Simulation summary

Formula & Space group & System & experiment & Theory & Remark & Result \\
\hline
RhCu & P$\bar{6}$m2 & (11$\bar{2}$0) surface plane, t$_{film}$ = 6.7 Å & - & PBE & - & surface energy γ 1.89 J/m² \\
Ga$_{2}$TeSe & R3m & ultrathin sheet, 3-layer & - & PBE+D3(BJ) & doubtful & ionization energy 4.45 eV \\
Ga$_{2}$PSb & R3m & - & - & LDA & - & DOS within ~0.4 eV of E$_{F}$ 0.062 states/eV per atom \\
hcp Hf & - & (10$\bar{1}$0) surface plane, t$_{film}$ = 16.4 Å & - & PBEsol & - & DOS within ~0.2 eV of E$_{F}$ 1.051 states/eV per atom \\
Bi$_{2}$InSbTe$_{3}$Se$_{3}$ & - & neutral antisite antimony on the bismuth sublattice (next to 4 Se and 2 Te) in a sheet, periodic cell with 20 atoms & - & PBE & - & ionization energy 5.43 eV \\
B$_{3}$N$_{2}$P & P3m1 & (11$\bar{2}$0) surface plane, t$_{film}$ = 5.5 Å & - & PBE & doubtful: it includes the strain energy of another functional's geometry & surface energy γ -0.14 J/m² \\
Na$_{3}$AuS$_{2}$ & R$\bar{3}$c & zinc substitutional on gold, 1/4 substitution & - & PBE & doubtful: it includes the strain energy of another functional's geometry & substitutional energy 1.42 eV \\
MoSSe & Cm & ultrathin sheet, 2-layer & - & LDA & doubtful & electron affinity χ 4.04 eV \\
AlBAs$_{2}$ & C2/m & (1 1 0) surface plane, t$_{film}$ = 10.5 Å & - & SevenNet-0 (machine-learned potential) & - & surface energy γ 0.68 J/m² \\
monoclinic ZrO$_{2}$ & P2$_{1}$/c & (0 1 0) surface plane, t$_{film}$ = 5.2 Å & bulk ZrO2 (P21/c): band gap = 5.5 eV & PBE0@PBE & - & theoretical band gap 4.42 eV \\
Ga5AlN6 & P31m & (10-10) surface, 4.8 Å film & - & MACE-MPA-0 (machine-learned potential) & - & surface energy γ 1.65 J/m² \\
SnSi$_{11}$ & P$\bar{4}$m2 & neutral antisite tin on the silicon sublattice (site 1 of 6), supercell of 24 atoms, under tin-rich conditions & - & PET-OMat-S (machine-learned potential) & - & defect formation energy 0.63 eV \\
Ga$_{2}$Al$_{3}$P$_{5}$ & Cm & silicon substitutional on gallium, 1/6 substitution & - & PBEsol & - & a-axis lattice constant 6.693 Å; cell parameter along the b axis 19.16 Å; lattice parameter c 3.857 Å; average of the 4 shortest interatomic distances from the doping site 2.278 Å; atomic volume change ΔΩ/Ω$_{0}$ -1.055 % \\
1T-HfSe$_{2}$ & P$\bar{3}$m1 & neutral copper interstitial, periodic cell with 27 atoms & - & PBE+D3(BJ) & doubtful & net spin magnetic moment per cell 0.000 μ_B; highest spin magnetic moment among all atomic sites 0.000 μ_B \\
SnSi2Ge3 & P3m1 & neutral Si-on-Sn antisite (site 1 of 2), 36-atom cell, from the pure elements & - & PBE & - & defect formation energy -0.29 eV \\
Ga$_{4}$LuIn$_{3}$O$_{12}$ & R3 & - & - & PBEsol & - & volume 11.6 A^3/atom \\